Computed values

- LaMgNi₂Ga₂ [P-3m1], 3 GPa: AM05 average volume per atom 17 Å3/atom
- TlHfS₂Cl [P2₁/m]: LDA (remark: doubtful) electron band mass 0.82 m_e
- ordered Hf₀.₂₅Zr₀.₇₅Se₀.₂₅Te₁.₇₅ [Pm]: rVV10 bulk elastic modulus 29 GPa
- Pt₃Zn [P4/mmm]: HSE06 average volume per atom 15 Å3/atom; vs experimental value: Pt3Zn (Pm-3m): volume 14.75 Å³/atom (diffraction)
- Ca₁₀CuAg [I4/mmm]: PBEsol softest optical mode frequency at q = 0 (negative if unstable) 52.40 cm^-1
- InPSSe₃ [P1]: HSE06 calculated band gap Eg 2.7 eV
- ZrFeIrIn [F-43m]: SOGGA softest optical mode frequency at q = 0 (negative if unstable) 176.6 cm^-1
- TiRh₂Al₃ [P4/mmm]: PET-OMat-S (machine-learned potential) C44 105.8 GPa, Poisson's ratio νH in the Hill approximation 0.260, longitudinal sound speed in the polycrystalline material 6.365 km s⁻¹, vt (polycrystal) 3.626 km s⁻¹, θD^el 492.1 K
- LiRhF₄ [Cmmm], uniaxial [010] strain of +1.2%: PET-MAD-S 1.6 (machine-learned potential) (remark: without LO-TO splitting) highest Γ-point phonon frequency 561 cm^-1
- Al₃B₂As₅ [Imm2], biaxial ε∥ = -1.5%, (100) plane: HSE06 calculated minimum direct energy gap 1.434 eV, E_strained − E_unstrained 6.292 meV/atom, mean in-plane normal stress in the tension-positive convention -3.622 GPa
- Ni₂AuSn [Fm-3m]: LDA C44 73.31 GPa, Poisson's ratio νH in the Hill approximation 0.425
- Ba2ZnCd3Ge4 [C222]: PET-MAD-S 1.6 (machine-learned potential) isotropic shear modulus μ (Hill approximation) 27.27 GPa, E_Hill 68.94 GPa, Poisson's ratio νH in the Hill approximation 0.264, longitudinal sound speed in the polycrystalline material 3.578 km s⁻¹, vt (polycrystal) 2.026 km s⁻¹, θD^el 231.9 K
- Lu₂ScSn₃O₆ [C2/m]: r²SCAN mass per unit volume 7.344 g/cm3, avg. NN distance rNN 2.189 Å, lattice parameter a 5.728 Å, lattice parameter b 9.914 Å, lattice constant c 7.011 Å, lattice parameter β (conventional cell) 105.8 °
- NiRh₂ [I4/mmm]: HSE06 θD^el 494.2 K
- HfTiNbGa [Cmm2]: HSE06 average volume per atom 18 Å3/atom
- RbAlIn2Cl6 [R3]: HSE06 C44 2.17 GPa